Calculated properties

Q: What does PBEsol give for PtGe3Ni2Si3 (Amm2, No. 38) (pressure: 12 GPa)?
A: The average volume per atom is 13.5 Å³ per atom.

Q: What does PET-OMat-S (machine-learned potential) give for AuCaSb (P6_3mc, No. 186) (ε_biax = +2.4% in the (10-10) plane)?
A: The average volume per atom is 26.2 Å³ per atom.
Experimentally, unstrained AuCaSb (P63/mmc) has a volume of 23.85 Å³/atom (diffraction).

Task: estimate the LDA result for InWOCl4 (C2/m, No. 12).
Answer: average volume per atom 20.2 Å³ per atom

Q: What does PBEsol give for Sr4GaSi3 (Pmm2) (+0.5% uniaxial strain along [001])?
A: The average volume per atom is 27.7 Å³ per atom.

Q: What does PBEsol give for CdPt2W (P4/mmm, No. 123)?
A: The average volume per atom is 15.9 Å³ per atom.

Q: What does r2SCAN give for RaSiCl6 (R-3, No. 148)?
A: The average volume per atom is 24.8 Å³ per atom.

Task: estimate the PBEsol result for Mg2TaN3 (C2/c) (+1.5% uniaxial strain along [010]).
Answer: average volume per atom 12.3 Å³ per atom

Q: What does GFN1-xTB (tight binding) give for InAl5P2As4 (P3m1, No. 156) (+2% axial strain in the [1-100] direction)?
A: The average volume per atom is 22.4 Å³ per atom.

Task: estimate the PET-OMAD-S (machine-learned potential) result for CuLuSSe (C2/m, No. 12).
Answer: average volume per atom 20.3 Å³ per atom

Q: What does PET-OMAD-S+D3(BJ) (machine-learned potential) give for InAlSe3 (Cmc21) (-1.5% biaxial strain in the (010) plane)?
A: The average volume per atom is 23.7 Å³ per atom.

Q: What does r2SCAN give for AuRb2Cs2Br2Cl (P2/m, No. 10)?
A: The average volume per atom is 44.1 Å³ per atom.

Q: What does rVV10 give for C20H28Br2O4 (P2_1/c, No. 14) (pressure: 2 GPa)?
A: The average volume per atom is 8.4 Å³ per atom.
In the lab, C20H28Br2O4 (P21/c) at ambient pressure shows a volume of 9.72 Å³/atom (100 K, diffraction).

Q: What does HSE06 give for Pb3AsClBr2 (P4/mmm)?
A: The average volume per atom is 32.9 Å³ per atom.

Task: estimate the rev-vdW-DF2 result for GaAlN2 (P2_1/m, No. 11).
Answer: average volume per atom 14.3 Å³ per atom

Q: What does HSE06 give for ZrVSb (I4/mmm)?
A: The average volume per atom is 19.2 Å³ per atom.

Q: What does PBEsol give for FeHf3Sc2 (P6_3/mmc, No. 194)?
A: The average volume per atom is 20.2 Å³ per atom.